DFT results

DFT-r2SCAN run on Au8NiMnSc2 (I4/mmm) finished: mean density of states in a window of roughly ±0.4 eV centred on EF = 0.448 states/eV per atom, spin polarization near EF = -21.20 %, maximum local spin moment = 4.319 Bohr magnetons
DFT-HSE06 run on PtMn3 (Pm-3m) finished: mean density of states in a window of roughly ±0.4 eV centred on EF = 0.417 states/eV per atom, spin polarization near EF = -37.93 %, maximum local spin moment = 4.377 Bohr magnetons [experiment: ordered moment = 3 μB (for Mn, give or take 0.3, at 77 K, by neutron diffraction, on a powder)]